Q: What does r2SCAN+D3(BJ) give for Ta5Pt in C2/m?
A: The formation energy per atom is -0.29 eV per atom.

Task: estimate the r2SCAN result for Sc4RuAg3 in P4/mmm.
Answer: ρ(300 K) 18.8 μΩ cm

Q: What does PBEsol give for hexagonal close-packed rhodium (4 GPa)?
A: The product of resistivity and electron mean free path along the c direction is 2.638 10⁻¹⁶ Ω m².

Q: What does PBEsol give for In2Ga2As3Sb in Amm2, No. 38?
A: The volume is 26.9 Å³ per atom.

Q: What does MS0 give for SrPdCd4 in F-43m, No. 216?
A: The average DOS within approximately ±0.2 eV of the Fermi level is 0.079 states/eV per atom.

Q: What does MACE-MPA-0 (machine-learned potential) give for LaLuScCd3 in I4/mmm, No. 139 (remark: without LO-TO splitting)?
A: The ω_max(Γ) is 152 1/cm.

Task: estimate the PBEsol result for NbVO5 in Ama2, No. 40 ((001)-plane biaxial strain: +2.4%) (remark: without LO-TO splitting).
Answer: ω_max(Γ) 1031 1/cm

Q: What does TM give for VGe in P213?
A: The average DOS within approximately ±0.2 eV of the Fermi level is 0.510 states/eV per atom.

Q: What does rVV10 give for Nb4S3Se5 in P3m1, No. 156 (-2.4% strain applied along the [1-100] axis)?
A: The volume is 21.7 Å³ per atom.

Q: What does PBEsol give for KTlSe2 in I4/mcm, No. 140 (remark: doubtful)?
A: The ε_s is 13.2.

Q: What does r2SCAN give for MgLaAg2Al in I-4m2, No. 119 (cell parameters taken from MgLaCu2Al) (remark: without LO-TO splitting)?
A: The ω_max(Γ) is 325 1/cm.

Task: estimate the HSE06 result for Mn2As3P5 in P1.
Answer: formation energy per atom 0.02 eV per atom

Task: estimate the PBEsol+SOC result for Cs2SrH4 in I4/mmm, No. 139.
Answer: volume 25.0 Å³ per atom

Task: estimate the SevenNet-0 (machine-learned potential) result for CaAg2S2 in I4/mmm, No. 139.
Answer: lowest ω_opt(Γ) (< 0 if imaginary) -28.60 1/cm

Q: What does r2SCAN give for ZrHgTe2 in R-3m, No. 166?
A: The formation energy per atom is -0.77 eV per atom.

Q: What does PBEsol give for In6Bi3Pt in Cm, No. 8?
A: The formation energy per atom is -0.07 eV per atom.

Task: estimate the r2SCAN+D3(BJ)-ATM result for Ba2LaRuO6 in P-1 (at 8 GPa) (remark: not the ground state).
Answer: magnetic moment per atom 0.30 μ_B/atom

Task: estimate the MS2 result for YRu2GaSi in I4mm, No. 107.
Answer: calculated E_gap 0.00 eV

Q: What does PET-OMAD-S (machine-learned potential) give for InGa4N5 in Imm2, No. 44?
A: The Hill-averaged shear modulus G_H is 84.82 GPa, the E_VRH is 217.8 GPa, the ν_VRH is 0.284, the empirically predicted hardness H_V is 12.81 GPa, the longitudinal acoustic velocity (polycrystalline average) is 6.651 km s⁻¹ and the shear sound speed (polycrystalline) is 3.655 km s⁻¹.

Q: What does PET-OMat-S (machine-learned potential) give for Y2Ag in I4/mcm, No. 140?
A: The volume is 27.8 Å³ per atom.

Task: estimate the r2SCAN result for Ba2ScTiO6 in Fm-3m, No. 225.
Answer: volume 13.6 Å³ per atom

Q: What does PBEsol give for RbSr2O6I in R-3, No. 148?
A: The formation energy per atom is -1.82 eV per atom.

Q: What does r2SCANh give for Na3VS2Se2 in Fmm2, No. 42?
A: The calculated E_gap is 1.64 eV.

Q: What does LDA give for tetragonal silver gallium sulfide (+1.5% strain applied along the [001] axis) (remark: doubtful)?
A: The direction-averaged optical dielectric constant is 7.774 and the zero-frequency electronic refractive index (directional average) is 2.788.
Experiment gives unstrained AgGaS2 (I-42d) an electronic permittivity of 5.7 (optical reflectivity). Experiment gives unstrained AgGaS2 (chalcopyrite, I-42d) a refractive index of 2.4.

Task: estimate the HSE06 result for hexagonal La2O3 in P-3m1 (+3% uniaxial strain along [11-20], other dimensions held).
Answer: calculated smallest direct gap 5.437 eV
As measured, La2O3 (C-form, Ia-3) has an optical gap of 5.6 eV (film, onset of strong absorption, UV absorption edge).

Q: What does LDA give for RbRhO2 in R-3m, No. 166?
A: The C33 is 214.0 GPa, the C44 is 70.71 GPa, the ν_VRH is 0.265, the longitudinal acoustic velocity (polycrystalline average) is 5.991 km s⁻¹, the shear sound speed (polycrystalline) is 3.388 km s⁻¹ and the Debye temperature from elastic wave velocities is 479.1 K.

Q: What does r2SCAN give for Cu2SnS3 in Imm2 (+1% biaxial strain in the (001) plane)?
A: The volume is 20.1 Å³ per atom.
Experiment gives unstrained Cu2SnS3 (Cc) a volume of 20.11 Å³/atom (diffraction).

Q: What does PET-OMat-S (machine-learned potential) give for Cs2MoF5 in P4/mmm, No. 123 (+1.5% biaxial strain parallel to (001), zero out-of-plane strain) (remark: not the ground state; without LO-TO splitting)?
A: The ω_max(Γ) is 498 1/cm.

Q: What does LDA give for Ti2RhC in P63/mmc, No. 194?
A: The average DOS within approximately ±0.2 eV of the Fermi level is 0.508 states/eV per atom.

Task: estimate the PBEsol result for BaSr5SSe3Te2 in Cm, No. 8.
Answer: longitudinal acoustic velocity (polycrystalline average) 3.996 km s⁻¹, shear sound speed (polycrystalline) 2.326 km s⁻¹ and Debye temperature from elastic wave velocities 241.7 K

Q: What does HSE06 give for HfTi3Rh4As4 in P-43m, No. 215?
A: The highest Gamma-point phonon wavenumber of the calculated cell is 286.8 1/cm and the mixing energy relative to TiRhAs and HfRhAs in the F-43m structure is 8.164 meV/atom.

Q: What does TASK give for EuSnSeTe in R-3m, No. 166?
A: The maximum spin magnetic moment on a single atom is 6.600 Bohr magnetons.